DFT results

When MgGaP$_{12}$ON$_{21}$ (space group P2$_1$/m) is calculated with r²SCAN, the electronic part of the relative permittivity at the r²SCAN level is 4.36.
We ran r²SCAN on Li$_5$CuO$_4$ (space group C2/m) and found that its electronic part of the relative permittivity at the r²SCAN level is 4.05.
We ran r²SCAN on LaRhO3 (space group Pnma) and found that its electronic part of the relative permittivity at the r²SCAN level is 9.73.
When Li$_2$Ag$_8$Be$_5$Ge$_4$SiS$_{20}$ (space group I-4) is calculated with r²SCAN, the electronic part of the relative permittivity at the r²SCAN level is 5.91.
When rhombohedral LaAlO$_3$ (space group R-3c) is calculated with r²SCAN, the electronic part of the relative permittivity at the r²SCAN level is 4.40. In the lab, it shows an electronic permittivity of 4.51 (perovskite, single crystal, FTIR reflectivity with factorized TO-LO fit).
When 3R-CuAlO$_2$ is calculated with r²SCAN, the electronic part of the relative permittivity at the r²SCAN level is 5.25. In experiments on it, the electronic permittivity is 5.1 (single crystal, in the basal plane, fit to refractive-index dispersion from interference fringes).
We ran r²SCAN on LiGaO$_2$ (space group Pnma) and found that its electronic part of the relative permittivity at the r²SCAN level is 3.19. When LiGaO2 (Pna21) is measured, the electronic permittivity is 3.02 (along c, by spectroscopic ellipsometry).